Calculated properties

Calculations on TaTi2SiC4 [P3m1] (-0.8% axial strain in the [0001] direction) with PBEsol yield a V/N of 12 Å3/atom. Calculations on Sr3SiO5 [P-43m] with PBEsol yield a lowest Γ-point phonon frequency excluding acoustic modes (imaginary reported as negative) of 87.74 cm⁻¹, a ⟨ε∞⟩ of 3.320, a long-wavelength index of refraction (isotropic average) of 1.822 and a Δn (ne − no) of 0.000. In experiments on Sr3SiO5 (P4/ncc), the refractive index is 1.795 (at 589 nm, greatest principal value). With HSE06+D3(BJ), we obtain for SiSbH [R3m] an electron effective mass of 0.29 m₀. Calculations on RuGe [Pm-3m] with r²SCAN yield a mass per unit volume of 10.59 g/cm^3, a nearest-neighbor distance averaged over all atoms of 2.606 Å, a cell parameter a of 3.009 Å and an average of the 8 shortest interatomic distances from the Ge site of 2.606 Å. With r2SCAN+D4, we obtain for ordered K0.5Rb0.5ClF [Cmcm] a ⟨ε∞⟩ of 2.524 and a long-wavelength index of refraction (isotropic average) of 1.589. With r²SCAN, we obtain for HfCu4Zn [F-43m] an E_f of -0.2 eV per atom. With PBE0, we obtain for ordered Ga0.75Al0.25As0.25P0.75 [Pmm2] a calculated energy band gap of 2.7 eV. Calculations on Sn3TeSe5 [P3m1] with r2SCAN+D3(BJ) (remark: without LO-TO splitting) yield a top zone-centre optical mode of 253 cm⁻¹. With r2SCAN+D3(BJ)-ATM, we obtain for In5SnBi3Te [P1] an E_f of -0.1 eV per atom. With r²SCAN, we obtain for TlAlPAs [R3m] (remark: without LO-TO splitting) a top zone-centre optical mode of 431 cm⁻¹. With PET-MAD-S 1.6 (machine-learned potential), we obtain for Ta2NbAu [P4/mmm] a compression modulus of 165 GPa. Calculations on BaRuNiO6 [P312] with HSE06 yield a calculated minimum direct band gap of 1.545 eV. Calculations on GeIBr2 [C2/m] (at 6 gigapascals) with HSE06+D3 yield a calculated energy band gap of 2.8 eV. Calculations on Sc2Ru3Al [Cmmm] with OFR2 yield an E_f of -0.5 eV per atom. With r²SCAN, we obtain for PbHg2ZnS4 [R3m] a V/N of 26 Å3/atom. Calculations on Ti2TaLi [P4/mmm] with OFR2 (remark: doubtful: it includes the strain energy of another functional's geometry) yield an E_f of 0.2 eV per atom. With PBEsol+U, we obtain for BaMoAsO6 [P312] a maximum spin magnetic moment on a single atom of 0.894 μ_B. Calculations on MgRuO4 [Pnc2] ((001) biaxial strain, ε = +1.6%) with r²SCAN yield a calculated energy band gap of 0.0 eV. With r²SCAN, we obtain for BAl6Sb3As4 [C2/m] a lowest Γ-point phonon frequency excluding acoustic modes (imaginary reported as negative) of -288.0 cm⁻¹. Calculations on ordered AlP0.6Sb0.4 [R3m] with HLE17 yield a calculated minimum direct band gap of 1.096 eV. Calculations on ZrMn2O6 [P-31m] with SevenNet-0 (machine-learned potential) (remark: not the ground state) yield a lowest Γ-point phonon frequency excluding acoustic modes (imaginary reported as negative) of 156.1 cm⁻¹. Calculations on In4Ga2As3Sb3 [P3m1] with PET-MAD-S 1.6 (machine-learned potential) yield an E_f of -0.2 eV per atom. With r²SCAN, we obtain for LiAgGeO3 [P2_12_12_1] (remark: doubtful: the cell and its end members may not have kept one structure) a mixing energy relative to Ag2GeO3 and Li2GeO3 in the P212121 structure of -10.86 meV/atom. Calculations on YAuSi [P-62m] with HSE06 yield a density of states N(E) averaged over approximately EF ± 0.2 eV of 0.124 states/eV per atom. With MACE-MPA-0 (machine-learned potential), we obtain for TaV2C2 [R-3m] a stiffness matrix element C44 of 100.2 GPa, a Voigt-Reuss-Hill Poisson ratio ν_VRH of 0.287, a polycrystalline longitudinal sound velocity of 6.754 km/s, a polycrystalline shear wave velocity of 3.691 km/s and a Debye temperature from elastic constants of 551.2 K. With MACE-MPA-0+D3(BJ) (machine-learned potential), we obtain for Sr6Pb2SO [Fm-3m] a V/N of 30 Å3/atom. Calculations on hexagonal CdTe with bond-order (force field) yield a V/N of 34 Å3/atom. Measurements on CdTe (F-43m) find a volume of 34.01 Å³/atom (diffraction). With PBEsol, we obtain for ordered Sr3Si0.5Ge0.5O [Imm2] a V/N of 25 Å3/atom. Calculations on ZrTiPtSe6 [P3m1] with optB88-vdW (remark: doubtful: it includes the strain energy of another functional's geometry) yield an E_f of -1.0 eV per atom. Calculations on RbCdSbBr3Cl3 [P1] with OFR2 yield a mixing energy relative to RbCdSbCl6 and RbCdSbBr6 in the P312 structure of -1.361 meV/atom. Calculations on Ta2V3Cu [R-3m] with BEEF-vdW yield a density of states N(E) averaged over approximately EF ± 0.2 eV of 1.248 states/eV per atom. Calculations on K2Na2SnO4 [C2/m] with PBEsol (remark: without LO-TO splitting) yield a top zone-centre optical mode of 502 cm⁻¹.